Simulation summary

* face-centered cubic Ni: DFT-PBEsol C12 187.4 GPa, C44 151.6 GPa, maximum local spin moment 0.662 μB, VRH Poisson's ratio 0.297, speed of sound (longitudinal, polycrystalline) 6.348 km s⁻¹, transverse wave speed cT in a polycrystalline solid 3.413 km s⁻¹ [measured: C12 152 GPa (single crystal, 298 K), C44 122 GPa (fcc, single crystal), ordered moment 0.62 μB (for Ni, neutron scattering), Poisson's ratio 0.312 (polycrystal, 293 K, soft), longitudinal speed of sound 5.63 km/s (293 K, isotropic solid), transverse speed of sound 3 km/s (polycrystal, 295 K)]